crystal	symmetry	system	functional	remark	result	measured
GaNiV	P-6m2	(11-20) surface plane, 10.1 Å thick film	HSE06	-	theoretical VBM–CBM gap 0.00 eV	-
NiS2	Pnnm	(100) surface plane, 9.0 Å thick film	LDA	-	WF 5.08 eV	-
AgCu3Ge2S6	P1	-	HSE06	doubtful: it includes the strain energy of another functional's geometry	mixing enthalpy with respect to Imm2 Cu2GeS3 and Imm2 Ag2GeS3 10.08 meV per atom	-
TiTl2LiCl6	R-3	neutral Tl vacancy defect (Vac(Tl)), 40-atom simulation cell	MS-B86bl	-	density of states within about 0.4 eV of the Fermi energy 0.196 states/eV per atom; spin polarization near the Fermi level 95.82 %; total magnetic moment per cell 3 Bohr magnetons; largest single-site spin moment (m_max) 0.799 Bohr magnetons	-
In2Au3Pd	C2/m	-	PBEsol	-	softest optical mode frequency at q = 0 (negative if unstable) 28.09 1/cm	-
Mg3Ba	P63/mmc	(0001) surface plane, 5.4 Å thick film	r2SCAN	doubtful	density of states within about 0.2 eV of the Fermi energy 0.601 states/eV per atom	-
CuInSSe	I212121	Pb substituting for Cu, 1 in 8	HSE06	-	theoretical largest gap near EF 0.877 eV; theoretical highest occupied to lowest unoccupied eigenvalue gap 0.000 eV	undoped CuInSSe (alloy, I-42d): band gap 1.2 eV
Sn3Ge9Si2	P1	neutral Ge vacancy defect (Vac(Ge)) (site 2 of 9), 28-atom simulation cell	PBEsol	-	density of states within about 0.4 eV of the Fermi energy 0.225 states/eV per atom	-
Ir2CaGe2	I4/mmm	-	r2SCAN	-	density of states within about 0.4 eV of the Fermi energy 0.277 states/eV per atom	-
Sn3In8	C2/m	(100) surface plane, 5.1 Å thick film	vdW-DF	doubtful: it includes the strain energy of another functional's geometry	surface energy γ 0.24 J/m2	-
Au3Li2NaC6	R32	-	sX-LDA	-	theoretical VBM–CBM gap 2.28 eV	-
Ga2NiRuLa	P4/nmm	(100) surface plane, 6.5 Å thick film	HSE06	doubtful	density of states within about 0.2 eV of the Fermi energy 0.372 states/eV per atom	-
CrPS3Te	-	Zn incorporated on the Cr sublattice (Zn(Cr)) in a sheet, site fraction 1/6	LDA	-	ionization potential (IP) 5.60 eV	-
Mg3RhAg2	P-3m1	(10-10) surface, 11.8 Å film	r2SCAN	-	WF 3.73 eV	-
SnCuBa	P63/mmc	-	rev-vdW-DF2	-	density of states within about 0.4 eV of the Fermi energy 0.731 states/eV per atom	-
GaAgMg2Se4	I-42m	(100) surface plane, 11.9 Å thick film	mBEEF	-	ionization potential (IP) 6.34 eV	-
CuKH2	I-42d	-	AM05	-	bulk modulus 32 GPa	-
Cu4Au2Pt3	C2/m	neutral Pt vacancy defect (Vac(Pt)) (next to 3 Au, 6 Cu and 3 Pt), 36-atom cell, μi = μi(pure element)	HSE06	doubtful: it includes the strain energy of another functional's geometry	formation energy 1.02 eV	-
Ga2NbTa2	P4/mbm	(100) surface plane, 6.8 Å thick film	PBEsol	-	surface energy γ 2.86 J/m2	-
Sn3SiSe8	C222	-	r2SCAN	-	crystal density 5.121 g/cm³; average nearest-neighbour interatomic distance 2.479 Å; a-axis lattice constant 7.803 Å; b 10.79 Å; unit cell dimension c 7.829 Å; mean nearest-neighbour (NN) separation for selenium 2.479 Å	-
AgSbS2	Pnma	(010) surface, 9.6 Å film	PBEsol+D3(BJ)	-	ionization potential (IP) 5.50 eV	-
AlCu11	P-62m	-	SevenNet-0 (machine-learned potential)	-	softest optical mode frequency at q = 0 (negative if unstable) 72.64 1/cm	-
Cd3MgSTe3	P3m1	(11-20) surface plane, 4.5 Å thick film	mBEEF	-	ionization potential (IP) 6.06 eV	-
Ni3Rh	Pm-3m	-	PET-OMat-S (machine-learned potential)	-	shear modulus (VRH average) 90.80 GPa; Young's modulus (Voigt–Reuss–Hill average) 236.3 GPa; elastic stiffness c11 267.7 GPa; elastic stiffness c12 162.9 GPa; elastic stiffness c44 131.2 GPa; polycrystalline Poisson's ratio ν (Hill average) 0.301	-